First-principles data

crystal & space group & functional & result & experiment \\
\hline
Cu2CdSiTeS3 & Pmn21 & DFT-HSE06 & computed direct gap E$_g$^dir 1.78 eV & - \\
(2 1 0)-oriented Ta$_4$W surface & I4/m, No. 87 & r2SCAN+rVV10 & vacuum work function 4.6 eV & - \\
AgCuZnSiTe$_4$ & I$\bar{4}$, No. 82 & DFT-r2SCAN & G 23 GPa; modulus of elasticity in tension 59 GPa & - \\
BaBi$_2$O$_4$ & C2/m, No. 12 & r2SCAN+rVV10 & exfoliation energy 22.2 meV Å⁻²; E$_{exf}$ (no vdW term) 6.9 meV Å⁻² & - \\
B32 NaIn & - & DFT-r2SCAN & cell volume per atom 25 Å^3/atom & volume 24.63 Å³/atom (diffraction) \\
tantalum monosulfide (TaS) & P$\bar{6}$m2, No. 187 & DFT-r2SCAN & G 104 GPa; modulus of elasticity in tension 269 GPa & - \\
Li$_4$Sn$_3$V$_5$O$_{16}$ & P1, No. 1 & DFT-HSE06 & computed direct gap E$_g$^dir 1.84 eV & - \\
YZr$_2$Sn & Cmcm, No. 63 & DFT-r2SCAN & G 47 GPa; modulus of elasticity in tension 118 GPa & - \\